DFT results

## Li2MgSi2O6 in R-3, at 9 GPa
HSE06@PBE results
calculated bandgap: 8.44 eV

## Al$_2$Sc$_3$YN$_6$ in No. 5, -2% biaxial strain in the (001) plane
DFT-PBE results
unit-cell parameter a: 5.423 angstrom
length of lattice vector b: 9.196 angstrom
c-axis lattice parameter: 5.550 angstrom
mass per unit volume: 4.632 g/cm³
nearest-neighbor distance averaged over all atoms: 2.123 angstrom
shortest N nearest-neighbour distance: 2.033 angstrom

## AlAsS2Se2 in P-4, +2% uniaxial strain along [110]
PBE+D3(BJ) results
cell volume per atom: 26.0 Å³/atom

## HfMoN in P3m1
SevenNet-l3i5 (machine-learned potential) results
isotropic shear modulus μ (Hill approximation): 77.01 GPa
Young's modulus (Voigt–Reuss–Hill average): 211.6 GPa
stiffness matrix element C11: 390.5 GPa
stiffness matrix element C12: 206.1 GPa
stiffness matrix element C13: 243.3 GPa
stiffness matrix element C33: 350.4 GPa

## zinc germanium dinitride in No. 160
PBE+D3 results
incompressibility: 145 GPa

## La3AlO6 in R-3
SCAN results
electron band mass: 1.70 mₑ

## Pt$_6$GeSi$_2$ in No. 174, +2% uniaxial strain along [0001]
SCAN results
calculated bandgap: 0.00 eV

## LuYSc2O6 in P4/mmm
DFT-PBE results
cell volume per atom: 12.8 Å³/atom

## LN in No. 12, -0.8% uniaxial strain along [010]
DFT (LDA) results
electron band mass: 1.20 mₑ

## TaW3S8 in Cm
PBE+D3(BJ) results
cell volume per atom: 17.6 Å³/atom

## copper(I) gallium oxide in No. 107, at 4 GPa
r²SCAN+D3(BJ) results
remark: doubtful: the average over energy may be far from the value at the Fermi level itself, and can even change the other way
N(E) within ~0.2 eV of E$_F$: 0.424 states/eV per atom

## ordered Si$_{0.5}$Ge$_{0.5}$ in No. 187
PET-OMat-S (machine-learned potential) results
stiffness matrix element C44: 44.85 GPa
Poisson's ratio (Hill): 0.213
Vickers hardness (empirical model): 7.804 GPa
speed of sound (longitudinal, polycrystalline): 6.101 km s⁻¹
transverse wave speed c$_T$ in a polycrystalline solid: 3.684 km s⁻¹
θ$_D$ from elastic constants: 433.0 K

## Zn4SnSiO8 in F-43m
WC results
calculated bandgap: 1.50 eV

## europium iron arsenide in No. 139
MACE-MPA-0 (machine-learned potential) results
cell volume per atom: 16.6 Å³/atom
measured: volume = 18.50 Å³/atom (diffraction)

## AlGaInN$_3$ in No. 156
PET-OMat-S (machine-learned potential) results
isotropic shear modulus μ (Hill approximation): 86.41 GPa
Young's modulus (Voigt–Reuss–Hill average): 218.1 GPa
stiffness matrix element C11: 280.2 GPa
stiffness matrix element C12: 87.34 GPa
stiffness matrix element C13: 74.09 GPa
stiffness matrix element C33: 347.2 GPa

## β-gallium(III) nitride
DFT-PBE results
total energy per atom referenced to the wurtzite (B4) structure: 5.19 meV/atom

## ordered Ge$_{1.5}$Si$_{1.5}$N$_4$ in No. 6, -1.5% biaxial strain in the (100) plane
DFT-PBE results
calculated bandgap: 3.24 eV

## ordered Ge$_{0.75}$Si$_{0.25}$ in No. 115, -1% uniaxial strain along [001]
DFT-PBEsol results
lowest optical-branch frequency at the BZ center (negative for an imaginary mode): 79.73 cm⁻¹

## NaCuH2Se2 in C2
DFT (r2SCAN) results
remark: doubtful: it relaxed to a cell whose proportions differ from the given one's by over 8%
cell volume per atom: 21.5 Å³/atom

## ZnC$_2$S$_4$ in No. 14, -0.5% uniaxial strain along [001]
rev-vdW-DF2 results
cell volume per atom: 18.4 Å³/atom

## ordered Mg$_{0.75}$Zn$_{0.25}$O in No. 123, -3% uniaxial strain along [001]
rigid-ion Morse (force field) results
cell volume per atom: 9.3 Å³/atom

## AlGaInP$_3$ in No. 156
GW (G0W0 from PBE) results
calculated bandgap: 1.89 eV

## MoSeTe in P-6m2, +0.75% biaxial strain in the (0001) plane
rev-vdW-DF2 results
cell volume per atom: 23.3 Å³/atom

## CsCl-type iron monoaluminide, -1% biaxial strain in the (110) plane
MEAM (force field) results
strain energy E$_s$: 1.838 meV/atom
mean in-plane normal stress in the tension-positive convention: -2.420 GPa